Calculated properties

At the Tersoff (force field) level, rhombohedral ordered Ge0.25Si0.75 (space group R3m) (-0.75% biaxial strain in the (0001) plane) (remark: without LO-TO splitting) shows a highest zone-center phonon frequency of 527 cm⁻¹. As measured, Ge0.25Si0.75 (diamond-type random alloy, Fd-3m) has a highest zone-centre phonon of 502 cm⁻¹ (film, 300 K, Raman scattering).

According to HSE06@PBE, rhombohedral ordered InGa0.5Al0.5S3 (space group R3) (at 4 GPa) has a computed band gap of 1.94 eV.

At the r2SCAN+D3(BJ) level, monoclinic ordered TiSSe0.25Te0.75 (space group Pm) shows a mean distance from the Ti site to its 6 nearest neighbours of 2.583 Å.

According to PET-OMat-S (machine-learned potential), trigonal ordered Cd0.125Hg0.875S0.75Te0.25 (space group P3m1) has a volume of 29.2 Å³ per atom.

At the GGA-PBEsol level, orthorhombic Ca3PSb (space group Pmm2) (-0.75% biaxial strain in the (010) plane) shows a lowest optical phonon at the zone centre (negative if imaginary) of 64.14 cm⁻¹.

At the DFT-LDA level, tetragonal IrAl6 (space group I4/mmm) (remark: doubtful: it includes the strain energy of another functional's geometry) shows a formation energy of -0.26 eV per atom.

According to MACE-MPA-0 (machine-learned potential), tetragonal MgAl2HfO6 (space group P4/mmm) has a bulk modulus of 199 GPa.

At the GFN1-xTB (tight binding) level, tetragonal ordered In0.5Al0.5P (space group P-4m2) shows a volume of 23.8 Å³ per atom.

At the GGA-PBE level, tetragonal CSi9 (space group I-4) shows a volume of 17.9 Å³ per atom.

According to PW91, trigonal ordered Ga0.5Al0.5P (space group P3m1) (at 1 GPa) has a volume of 20.8 Å³ per atom.

At the HSE06+D3(BJ) level, a sheet of Bi2Sb2SeTe5 (+3% uniaxial strain along a shortest lattice vector) (remark: doubtful: the k-points may have missed a band edge, or a crossing of bands) shows an ionization potential of 5.53 eV.

At the PBE+D3(BJ) level, hexagonal ordered W0.5Mo0.5STe (space group P-6m2) (-1% uniaxial strain along [0001]) (remark: without LO-TO splitting) shows a highest zone-center phonon frequency of 431 cm⁻¹.

According to GGA-PBEsol, rhombohedral PbCdSe2 (space group R-3m) (+3% biaxial strain in the (0001) plane, other dimensions held) has a computed band gap of 0.29 eV.

At the GGA-PBE level, InGa4AlSb6 (space group Cm) (+3% biaxial strain in the (001) plane) shows an energy relative to the unstrained cell of 13.27 meV/atom and a mean in-plane stress, positive in tension of 2.253 GPa.

According to PBE+D3, InGaPAs (space group P3m1) (remark: doubtful: the gap is so narrow that the bands may be crossed or inverted) has a computed smallest direct gap of 0.135 eV.

At the SCAN level, hexagonal SbAgSn2Al2 (space group P-6m2) (on the lattice of SbAgSn2In2) (remark: doubtful: the k-mesh, or the interpolation on it, may be too coarse) shows a density of states within about 0.2 eV of the Fermi level of 0.374 states/eV per atom.

At the HSE06@PBE level, monoclinic magnesium metagermanate (space group C2/m) (+1.5% biaxial strain in the (001) plane) shows a computed band gap of 4.32 eV. In experiments on unstrained MgGeO3 (Pbca), the optical gap is 5.68 eV (polycrystal, 295 K, diffuse reflectance).

According to rev-vdW-DF2, trigonal Sn3ZrS4Se4 (space group P-3m1) has a mean electron effective mass of 0.43 electron masses.

At the HSE06 hybrid DFT level, hexagonal CdAl2SnO6 (space group P-6m2) (at 9 GPa) shows a computed band gap of 0.00 eV.

At the HSEsol level, A-gadolinia (remark: doubtful: the k-points may have missed a band edge, or a crossing of bands) shows a computed band gap of 5.46 eV. When Gd2O3 (bixbyite, Ia-3) is measured, the band gap is 5.3 eV.

According to CHGNet 0.3.0 (machine-learned potential), monoclinic TaNb2VO10 (space group Pm) (-1% uniaxial strain along [100]) has an energy relative to the unstrained cell of 0.512 meV/atom and a uniaxial stress, positive in tension of -1.193 GPa.

According to WC, LaYO3 (space group P3m1) (-3.6% biaxial strain in the (11-20) plane) has a computed band gap of 3.88 eV.

At the GGA-PBE level, a sheet of AuBr shows an electron affinity of 5.52 eV.

At the r2SCAN meta-GGA level, rhombohedral NaAsSe2 (space group R-3m) shows a density of 4.608 g/cm³, a mean distance to the nearest neighbour of 2.788 Å, a lattice constant a of 3.914 Å, a lattice constant c of 20.85 Å and a mean distance from the Na site to its 6 nearest neighbours of 2.992 Å.

At the HSE06 hybrid DFT level, a 2D slab of antimony sulfide (-2% biaxial strain in its plane) shows an electron affinity of 4.55 eV.

According to SCAN, orthorhombic LaMnSi2 (space group Cmcm) (-3% biaxial strain in the (100) plane) has a density of states within about 0.2 eV of the Fermi level of 0.292 states/eV per atom, a spin polarisation near the Fermi level of -18.40 % and a largest spin moment on one atom of 2.145 μB. Experiment gives unstrained LaMnSi2 (Cmcm) an ordered moment of 2.07 μB (for Mn, 2 K, neutron powder diffraction).

According to GGA-PBEsol, monoclinic ordered YSc0.5In1.5N3 (space group C2) (+2.4% uniaxial strain along [001]) has a volume of 13.1 Å³ per atom.

At the GGA-PBE level, monoclinic ordered MgGe0.5Si0.5N2 (space group Pc) shows a shortest distance from Mg to its first shell of neighbours of 2.072 Å and a longest distance from Mg to its first shell of neighbours of 2.126 Å.

According to r2SCAN meta-GGA, delafossite silver aluminate (space group R-3m) (remark: doubtful: it includes the strain energy of another functional's geometry) has a formation energy of -2.15 eV per atom.

At the DFT-LDA level, hexagonal AlVO2Se2 (space group P-6m2) (at 2 GPa) (remark: doubtful) shows a density of states within about 0.2 eV of the Fermi level of 0.594 states/eV per atom and a spin polarisation near the Fermi level of -19.57 %.

According to GGA-PBE, pyrochlore lutetium pyrogermanate has a density of 8.348 g/cm³, a mean distance to the nearest neighbour of 1.980 Å, a lattice constant a of 9.886 Å and a mean distance from the Lu site to its 2 nearest neighbours of 2.140 Å.

According to PBE+D3(BJ), monoclinic ZrSn3S3Se5 (space group Pm) has a volume of 24.4 Å³ per atom.